Calculated properties

Calculations on Ag₃Sn (space group P6̄m2, No. 187) with LDA (remark: doubtful) yield a cell volume per atom of 18.1 Å3/atom. As measured, Ag3Sn (Pmmn) has a volume of 18.49 Å³/atom (diffraction).

Calculations on Ba₂CrReO₆ (space group Fm3̄m, No. 225) with PBEsol (remark: doubtful) yield an E_f of -2.38 eV/atom.

With CHGNet 0.3.0 (machine-learned potential), we obtain for an atomically thin sheet of NiO (uniaxial strain ε_yy = +1.6%, y in-plane and ⊥ shortest lattice vector) an E_strain of 1.204 meV atom⁻¹ and an in-plane uniaxial stress (+ tensile, − compressive) of 0.626 N/m.

With PBE, we obtain for a sheet of Ca2FeO3Cl (+2% biaxial strain in its plane) a net magnetization of 0.61 μ_B/atom.

With PBE, we obtain for Cd₆S₅Se (space group P3m1, No. 156) a compression modulus of 54 GPa.

With PBE, we obtain for ordered PbSe₀.₅S₀.₅ (space group P4/mmm, No. 123) (+0.8% [001] uniaxial strain) a lattice parameter along the a axis of 4.323 Å, a length of lattice vector c of 6.163 Å, a crystal density of 7.575 g cm⁻³, an average nearest-neighbor distance ⟨d_NN⟩ of 3.057 Å, a shortest S–X distance (X in the first shell) of 3.057 Å and a d_max from S to its first coordination shell of 3.081 Å.

Calculations on TaReS2Te2 (space group P-6m2) with PET-OMat-S (machine-learned potential) (remark: doubtful: it includes the strain energy of another functional's geometry) yield an E_f of -0.19 eV/atom.

With LDA, we obtain for ReWS₂Se₂ (space group P6̄m2, No. 187) (+2% strain along [11̄00], no Poisson relaxation) (remark: doubtful: it includes the strain energy of another functional's geometry) an E_strain of 19.93 meV atom⁻¹.

Calculations on ZrPt3S6Se2 (space group P3m1) with PBEsol (remark: doubtful) yield a density of states N(E) averaged over approximately E_F ± 0.4 eV of 0.155 states/eV per atom.

Calculations on MgZnSn₂O₆ (space group R3, No. 146) (under 8 GPa pressure) with PBE+U yield a conduction-band effective mass of 0.26 m_e.

With PBE, we obtain for Sr₂F₃Cl (space group R3m, No. 160) a conduction-band effective mass of 0.50 m_e.

Calculations on FeCoS₂ (space group R3̄m, No. 166) with PET-OMat-S (machine-learned potential) (remark: without LO-TO splitting) yield a maximum zone-center phonon frequency (no LO-TO splitting) of 262 cm-1.

Calculations on orthorhombic GeS (space group Pnma, No. 62) with LDA yield a cell volume per atom of 19.0 Å3/atom. Experiment gives it a volume of 20.48 Å³/atom (diffraction).

With PET-OMat-S (machine-learned potential), we obtain for Si₈C₃Ge₅ (space group Pm, No. 6) a minimum optical phonon frequency ω_min at the Γ point (imaginary modes negative) of -561.4 cm-1.

Calculations on HfZr₂SiO₈ (space group R3̄m, No. 166) with r2SCAN yield a calculated band-gap energy of 2.80 eV.

With PBE+D3(BJ), we obtain for HfV₄S₅Se₅ (space group P3m1, No. 156) (under 1 GPa pressure) (remark: doubtful) a density of states N(E) averaged over approximately E_F ± 0.4 eV of 0.601 states/eV per atom and a spin polarisation in the vicinity of the Fermi level of 25.92 %.

With optB88-vdW, we obtain for Hf₃Ti₂NbN₆ (space group Amm2, No. 38) an E_f of -1.81 eV/atom.

Calculations on Hf₂Ag (space group I4/mmm, No. 139) with PBEsol yield a cell volume per atom of 19.9 Å3/atom.

Calculations on BeCo₂Si (space group Fm3̄m, No. 225) (same cell size and shape as MnCo₂Si) with PBE yield a density of states N(E) averaged over approximately E_F ± 0.2 eV of 0.549 states/eV per atom, a Fermi velocity averaged over the Fermi surface of 2.625 10⁵ m/s and a maximum atom-resolved spin moment of 0.000 μB.

With PBE+U, we obtain for LiBiVO₄ (space group Imma, No. 74) a lattice parameter along the a axis of 6.141 Å, a unit-cell parameter b of 7.075 Å and a length of lattice vector c of 9.099 Å.

With HSE06, we obtain for tetragonal perovskite BaTiO₃ a calculated smallest direct gap of 3.647 eV. In experiments on BaTiO3 (P4mm), the smallest direct gap is 3.05 eV (tetragonal, single crystal, 298 K, from k^2 extrapolation, optical absorption edge).

With PET-OMat-S+D3(BJ) (machine-learned potential), we obtain for Mg₂AsCl (space group R3m, No. 160) ((0001) biaxial strain, ε = +1.5%) a cell volume per atom of 25.7 Å3/atom.

With PBEsol, we obtain for CaSnHfTiO6 (space group F-43m) a crystal density of 6.362 g cm⁻³, an average nearest-neighbor distance ⟨d_NN⟩ of 2.121 Å, a lattice parameter along the a axis of 7.949 Å and a mean distance between the calcium site and the 12 closest atoms of 2.811 Å.

With HSE06@PBE, we obtain for an atomically thin sheet of WSSe (biaxial in-plane strain ε = +2.4%) (remark: doubtful) an E_vac − E_CBM of 4.01 eV.